Computed values

With HSE, we obtain for SnSi$_6$C (No. 111) ((001) in-plane biaxial strain of -1.2%) a volume per atom of 18.3 A^3/atom.
Calculations on ordered La$_2$S$_2$Te$_{0.5}$Se$_{0.5}$ (No. 12) with DFT-LDA yield a volume per atom of 32.8 A^3/atom.
Calculations on In$_3$Cu$_2$La (No. 191) with GGA-PBEsol yield a volume per atom of 20.8 A^3/atom.
With GGA-PBEsol, we obtain for delafossite copper gallium oxide (No. 166) a volume per atom of 10.9 A^3/atom. Experimentally, it has a volume of 11.32 Å³/atom (diffraction).
Calculations on Cr$_2$HfSiC$_4$ (No. 156) with r²SCAN yield a volume per atom of 11.5 A^3/atom.
With r²SCAN, we obtain for Al$_6$PAs$_2$Sb$_3$ (No. 156) ((0001) in-plane biaxial strain of +0.75%) a volume per atom of 26.0 A^3/atom.
Calculations on CsKSb2SSe3 (P1) with GGA-PBEsol yield a volume per atom of 35.5 A^3/atom.
With rVV10, we obtain for WTiS$_3$Se (No. 156) a volume per atom of 19.8 A^3/atom.